{"compound": "Ge3S4Te2", "space_group": "C2/m, no. 12", "method": "EV93", "calculated electronic band gap [eV]": 0.00}
{"compound": "Cd4Se3Te3Zn2", "space_group": "Cm, no. 8", "method": "CAM-B3LYP", "calculated electronic band gap [eV]": 3.72}
{"compound": "AgAuCdSiSe4", "space_group": "I-4", "method": "WC", "calculated electronic band gap [eV]": 0.00}
{"compound": "AsGaInP", "space_group": "Pmm2, no. 25", "method": "M08-SO", "calculated electronic band gap [eV]": 2.70}
{"compound": "Ag2SSiTe3Zn", "space_group": "P1, no. 1", "method": "DFT (r2SCAN)", "calculated electronic band gap [eV]": 1.27}
{"compound": "MoPt3", "space_group": "Pm-3m, no. 221", "method": "hybrid DFT (HSE06)", "calculated electronic band gap [eV]": 0.00}
{"compound": "Co4Mg3Ge", "space_group": "P4/mmm", "system": "at 10 GPa", "method": "PBEsol+DMFT", "calculated electronic band gap [eV]": 0.00}
{"compound": "IrNi5TaTi", "space_group": "Pmm2, no. 25", "system": "-1.5% biaxial strain in the (010) plane", "method": "DFT-PBEsol", "calculated electronic band gap [eV]": 0.00}
{"compound": "Au3Mn2Pd3", "space_group": "Pmmm, no. 47", "method": "HISS", "calculated electronic band gap [eV]": 0.00}
{"compound": "NiWO4", "space_group": "P2/c", "system": "+4.5% uniaxial strain along [010]", "method": "WC", "calculated electronic band gap [eV]": 0.59, "experimental value": "unstrained NiWO4 (monoclinic wolframite, P2/c): band gap 3.0 eV (powder, 300 K, optical absorption)"}
{"compound": "Cd4Se7TeZn4", "space_group": "P3m1, no. 156", "system": "+2.25% shear strain between [11-20] and [0001]", "method": "DFT-PBEsol", "calculated electronic band gap [eV]": 0.00}
{"compound": "Gd2Li2In", "space_group": "P4/mbm", "method": "DFT-PBEsol", "calculated electronic band gap [eV]": 0.00}
{"compound": "I3Lu", "space_group": "P63/m, no. 176", "system": "+3.6% shear strain between [0001] and [11-20]", "method": "PBEsol+D3(BJ)", "calculated electronic band gap [eV]": 2.26, "experimental value": "unstrained I3Lu (R-3): band gap 4.2 eV"}
{"compound": "FeMnNbSc", "space_group": "F-43m, no. 216", "method": "DFT (r2SCAN)", "calculated electronic band gap [eV]": 0.00}
{"compound": "C6H8N2O2", "space_group": "P21/c, no. 14", "system": "at 8 GPa", "method": "rVV10", "calculated electronic band gap [eV]": 1.80}
{"compound": "Al6As6BiIn2Sb", "space_group": "Cm, no. 8", "system": "+1.5% shear strain between [100] and [010]", "method": "hybrid DFT (HSE06)", "calculated electronic band gap [eV]": 0.76}
{"compound": "CaHf3O9Pb2", "space_group": "Cmmm, no. 65", "method": "DSH", "remark": "doubtful: the k-points may have missed a band edge, or a crossing of bands", "calculated electronic band gap [eV]": 4.99}
{"compound": "Ge3S2Te4", "space_group": "P3m1, no. 156", "method": "HSE06+D3(BJ)", "calculated electronic band gap [eV]": 0.00}
{"compound": "B4Lu2Rh5", "space_group": "Fmmm, no. 69", "method": "DFT (r2SCAN)", "calculated electronic band gap [eV]": 0.00}
{"compound": "Co4Ga3Sn", "space_group": "R-3m, no. 166", "method": "PBEsol+DMFT", "calculated electronic band gap [eV]": 0.00}
{"compound": "In3Ga4N6As", "space_group": "Cm", "method": "DFT (r2SCAN)", "calculated electronic band gap [eV]": 0.00}
{"compound": "Hf2O8SiTi", "space_group": "P2/m, no. 10", "method": "TPSS", "calculated electronic band gap [eV]": 2.23}
{"compound": "As2S2Se", "space_group": "R3m, no. 160", "system": "+1% biaxial strain in the (0001) plane", "method": "HSE06+D3", "calculated electronic band gap [eV]": 1.09, "experimental value": "unstrained As2S2Se (amorphous): optical gap 1.79 eV (298 K, photon energy where absorption coefficient is about 8 cm-1, optical transmission)"}
{"compound": "Se2V5", "space_group": "I4/mmm, no. 139", "method": "rVV10", "calculated electronic band gap [eV]": 0.00}
{"compound": "AgCo15Sn4", "space_group": "P4/mmm, no. 123", "method": "hybrid DFT (HSE06)", "calculated electronic band gap [eV]": 0.00}
{"compound": "MnO", "space_group": "Cm, no. 8", "method": "N12", "calculated electronic band gap [eV]": 0.29, "experimental value": "MnO (Fm-3m): band gap 3.6 eV (298 K)"}
{"compound": "PdPtSeTe3", "space_group": "P3m1, no. 156", "method": "DFT-PBEsol", "calculated electronic band gap [eV]": 0.00}
{"compound": "HI2Sc", "space_group": "R3m, no. 160", "method": "rVV10", "calculated electronic band gap [eV]": 1.88}
{"compound": "Br2CdI4InRb", "space_group": "C2, no. 5", "system": "-1.5% biaxial strain in the (001) plane", "method": "GLLB-SC", "calculated electronic band gap [eV]": 3.62}
{"compound": "MoO3", "space_group": "Cmcm, no. 63", "system": "+0.5% uniaxial strain along [010]", "method": "hybrid DFT (HSE06)", "calculated electronic band gap [eV]": 1.10, "experimental value": "unstrained MoO3 (Pnma): band gap 2.9 eV (direct)"}
{"compound": "C7H6ClN3O4S2", "space_group": "P1, no. 1", "system": "+1% biaxial strain in the (001) plane", "method": "r2SCAN+D3(BJ)", "calculated electronic band gap [eV]": 3.70}
{"compound": "In2Se", "space_group": "Fmm2", "system": "at 3 GPa", "method": "hybrid DFT (HSE06)", "calculated electronic band gap [eV]": 0.00}